Simulation summary

Q: What does DFT-LDA give for the barium zinc aluminum germanide BaZn2AlGe (Imm2)?
A: The volume is 20.3 Å³ per atom.

Q: What does DFT-LDA give for CHf2N2Nb2 (Imm2)?
A: The density of states within about 0.2 eV of the Fermi level is 0.391 states/eV per atom.

Q: What does rMS-RPBEl give for VTi3Si2Ge2 (Pm)?
A: The density of states within about 0.2 eV of the Fermi level is 0.579 states/eV per atom.

Q: What does DFT (PBEsol) give for Ge3Mo8Si (P422)?
A: The density of states within about 0.4 eV of the Fermi level is 0.803 states/eV per atom, the shear modulus (Hill average) is 93.21 GPa, the Young's modulus (Hill average) is 247.6 GPa, the highest zone-centre vibration of the computed cell is 425.5 cm⁻¹, the energy of mixing from Mo2Si and Mo2Ge in the I4/mcm structure is 5.135 meV/atom and the Poisson's ratio (Hill average) is 0.328.

Q: What does r2SCAN meta-GGA give for Al7As5Sb2 (R3m) (P = 3 GPa)?
A: The volume is 23.7 Å³ per atom.

Q: What does vdW-DF-cx give for CaS4SeZn4 (R3m)?
A: The volume is 22.5 Å³ per atom.

Task: estimate the r2SCAN meta-GGA result for Pb5Au2O8 (I4/mmm) (on the lattice of Ba5Au2O8).
Answer: calculated band gap 0.17 eV

Task: estimate the DFT (PBEsol) result for the strontium calcium oxide SrCa5O6 (C2/m).
Answer: lowest optical phonon at the zone centre (negative if imaginary) 150.9 cm⁻¹, mean electronic relative permittivity 3.864 and long-wavelength refractive index (mean over directions) 1.966

Task: estimate the DFT (PBEsol) result for the potassium gallium selenide KGaSe2 (C2/c) ((001) biaxial strain, ε = +0.8%).
Answer: volume 29.6 Å³ per atom

Q: What does r2SCAN+SOC give for AsGa6P2Sb3 (P3m1) (uniaxial strain ε = +3.6% along [0001])?
A: The volume is 25.4 Å³ per atom.

Task: estimate the HSE06 hybrid DFT result for Mg3O8Si2Zn (Cm).
Answer: density 4.383 g/cm³, mean distance to the nearest neighbour 1.847 Å, lattice constant a 9.405 Å, lattice constant b 2.760 Å, lattice constant c 9.415 Å and β of the conventional cell 90.01 °

Measurements on Cl6Rb2Ti (Fm-3m) find a volume of 27.13 Å³/atom (diffraction).
Task: estimate the PET-MAD-S 1.6 (machine-learned potential) result for vacancy-ordered double perovskite Cl6Rb2Ti (Fm-3m).
Answer: volume 27.9 Å³ per atom

Q: What does DFT (PBEsol) give for WRu3 intermetallic (Pmm2)?
A: The bulk modulus is 337 GPa.

Task: estimate the r2SCAN meta-GGA result for the tin lead gold iodide SnPbAuI7 (P1).
Answer: volume 40.8 Å³ per atom

Task: estimate the r2SCAN meta-GGA result for the sodium osmium fluoride NaOsF6 (R-3m).
Answer: net moment 0.38 μB per atom

Q: What does TASK give for Mg2BeCd3Te6 (P3m1)?
A: The hole mass (harmonic mean over directions) is 0.412 m_e.